Computed values

* Nb2MoO8 (space group Cmm2), +1% biaxial strain in the (001) plane: r²SCAN V/N 14 A^3/atom
* HgCdSeTe (space group P-4m2, #115): Stillinger-Weber (force field) V/N 31 A^3/atom
* MoPt<sub>2</sub> (space group Immm, #71), 4 GPa: r²SCAN V/N 15 A^3/atom; vs observed: MoPt2 (Immm) at ambient pressure: volume = 15.06 Å³/atom (diffraction)
* XeC2O4F2 (space group C2/m), -4.5% biaxial strain in the (100) plane: rVV10 V/N 16 A^3/atom
* V<sub>2</sub>CoIrSi<sub>2</sub> (space group P-4m2, #115), -2% [110] uniaxial strain: r²SCAN V/N 14 A^3/atom
* Li<sub>2</sub>SnF<sub>6</sub> (space group P-31m, #162): r²SCAN V/N 11 A^3/atom
* In<sub>2</sub>Ga<sub>2</sub>Te<sub>3</sub>S (space group Cmcm, #63): PET-OMAD-S (machine-learned potential) V/N 27 A^3/atom
* CaTa7O9 (space group P4/mmm): r²SCAN V/N 12 A^3/atom